First-principles data

crystal	space group	case	method	remark	result	experimental value
Ga2Sb	P63/mmc	uniaxial [0001] strain of +2.4%, laterally clamped	hybrid DFT (HSE06)	doubtful	energy relative to the unstrained cell 4.434 meV/atom	-
Ba4SSe3	R-3m	-	DFT-PBEsol	without LO-TO splitting	highest zone-center phonon 210 cm⁻¹	-
CoO6Pt3	Cmmm	-	DFT (r2SCAN)	not the ground state	largest spin moment on one atom 2.667 μB	-
As2F2O6Zr	P-3m1	under 2 GPa	r2SCAN+D3(BJ)	doubtful: two programs disagree under rVV10	lowest optical phonon at the zone centre (negative if imaginary) 25.39 cm⁻¹	-
AgTaZr	Cmme	-	DFT (r2SCAN)	-	longitudinal speed of sound in a polycrystal 3.763 km/s; transverse speed of sound in a polycrystal 1.540 km/s; elastic Debye temperature 193.5 K	-
FeMnNi	Imm2	-	RPA@PBEsol	doubtful: it includes the strain energy of another functional's geometry	formation energy 0.01 eV per atom	-
InLaYZn	F-43m	-	DFT (r2SCAN)	-	density of states within about 0.2 eV of the Fermi level 0.771 states/eV per atom; mean Fermi velocity 3.197 10⁵ m/s	-
S3SeVW	P3m1	biaxially strained by +1.5% in the (0001) plane, cell otherwise fixed	rVV10	without LO-TO splitting	highest zone-center phonon 387 cm⁻¹	-
lead metaantimonate	C2/m	-	hybrid DFT (HSE06)	-	volume 15.3 Å³ per atom	PbSb2O6 (P-31m): volume = 14.49 Å³/atom (diffraction)
BaMnSb	P4/nmm	-	HSEsol	not the ground state; without LO-TO splitting	highest zone-center phonon 168 cm⁻¹	-
BaMgAg	P4/nmm	-	DFT-PBEsol	-	lowest optical phonon at the zone centre (negative if imaginary) 53.41 cm⁻¹; resistivity from phonons at 300 K (in the basal plane) 27.23 μΩ cm; resistivity from phonons at 300 K (along c) 94.15 μΩ cm; electron-phonon coupling constant λ 0.578; electrons' mean free path at 300 K 5.174 nm	-
AlF6NaTl2	Fm-3m	-	SevenNet-l3i5 (machine-learned potential)	-	lowest optical phonon at the zone centre (negative if imaginary) 47.53 cm⁻¹	-
platinum digermanide	Pnnm	-	WC	-	density of states within about 0.2 eV of the Fermi level 0.375 states/eV per atom	-
Ga2NP	R3m	(0001) plane strained biaxially by -3%	DFT (r2SCAN)	-	volume 14.9 Å³ per atom	-
BaCuGe2	R-3m	-	PET-OMat-S (machine-learned potential)	-	bulk modulus 47 GPa	-
silicon dioxide	C2221	-	B1WC	-	calculated smallest direct gap 7.434 eV	SiO2 (P42/mnm): optical gap = 8.75 eV (single crystal, 290 K, optical absorption threshold)